First-principles data

| formula | space group | functional | volume [Å³/atom] | lab value |
|---|---|---|---|---|
| ferroelectric sodium nitrite | - | revTPSS | 14 | volume = 13.92 Å³/atom (diffraction) |
| cubic STO | Pm-3m, No. 221 | vdW-DF3-opt2 | 12 | volume = 11.91 Å³/atom (diffraction) |
| V2AlC MAX phase | P63/mmc | BLYP | 12 | - |
| tetragonal potassium superoxide | I4/mmm, No. 139 | revTPSS | 18 | volume = 18.16 Å³/atom (diffraction) |
| inverse Heusler Fe2CoSi | F-43m | r2SCAN | 11 | - |
| LaAgSb2 | P4/nmm | SCAN | 26 | - |
| cerium tetraboride (CeB4) | P4/mbm, No. 127 | PET-OMat (a learned potential that was trained on PBE), at its own relaxed structure and not DFT's | 10 | volume = 10.62 Å³/atom (diffraction) |
| PtHg | P4/mmm | PBE+D3 | 17 | volume = 16.88 Å³/atom (diffraction) |
| barium magnesium fluoride (BaMgF4) | Cmc21, No. 36 | revTPSS | 15 | volume = 14.44 Å³/atom (100 K, diffraction) |
| geversite (platinum diantimonide) | - | r2SCAN | 23 | volume = 22.28 Å³/atom (diffraction) |
| silver indium telluride (AgInTe2) | I-42d, No. 122 | revPBE+D3 | 33 | volume = 33.02 Å³/atom (diffraction) |
| Pd2ZrIn | Fm-3m | revPBE | 19 | - |
| CaI2 | P-3m1 | OFR2 | 40 | - |
| BaFeO10Si4 | P4/ncc, No. 130 | vdW-DF-cx | 14 | volume = 14.19 Å³/atom (diffraction) |
| orthorhombic silicon diselenide | - | PBEsol | 29 | volume = 28.25 Å³/atom (diffraction) |
| Heusler HfRu2Sn | Fm-3m, No. 225 | PET-MAD (a learned potential that was trained on r²SCAN), at its own relaxed structure and not DFT's | 16 | - |
| rocksalt hafnium nitride | - | vdW-DF2 | 12 | volume = 11.53 Å³/atom (diffraction) |
| ferroselite (iron diselenide) | - | optB86b-vdW | 16 | volume = 16.48 Å³/atom (50 K, diffraction) |
| I5LaO16V | P21/c, No. 14 | LDA | 14 | volume = 15.52 Å³/atom (293 K, diffraction) |
| lithium azide (LiN3) | C2/m, No. 12 | vdW-DF3-opt2 | 11 | - |
| H2Mg7O16Si4 | C2, No. 5 | PBE0 | 9 | H2Mg7O16Si4 (Pmma): volume = 9.28 Å³/atom (diffraction) |
| hexagonal tungsten carbide | P-6m2, No. 187 | BEEF-vdW | 11 | volume = 10.32 Å³/atom (diffraction) |
| hexagonal dinickel phosphide | - | BLYP | 12 | volume = 11.17 Å³/atom (diffraction) |
| BiMn2O5 | Pbam, No. 55 | B3LYP | 12 | volume = 11.59 Å³/atom (diffraction) |
| iodine monochloride (ICl) | P21/c, No. 14 | PBEsol | 36 | volume = 35.72 Å³/atom (diffraction) |
| tantalum tetrachloride (TaCl4) | C2/m, No. 12 | optB86b-vdW | 24 | volume = 24.57 Å³/atom (diffraction) |
| Al6Ca4O16W | I-43m, No. 217 | rev-vdW-DF2 | 15 | volume = 14.85 Å³/atom (diffraction) |
| EuKS4Si | P21, No. 4 | rev-vdW-DF2 | 25 | volume = 24.64 Å³/atom (170 K, diffraction) |
| EuRu4Sb12 | Im-3 | HSE06+D3 | 22 | - |
| C15 Ir2Y | - | PET-OMat (a learned potential that was trained on PBE), at its own relaxed structure and not DFT's | 18 | volume = 17.75 Å³/atom (diffraction) |
| ferberite (iron tungstate) | P2/c, No. 13 | PBE | 11 | volume = 11.25 Å³/atom (diffraction) |
| hexagonal Laves phase CaMg2 | - | BLYP | 29 | volume = 28.74 Å³/atom (293 K, diffraction) |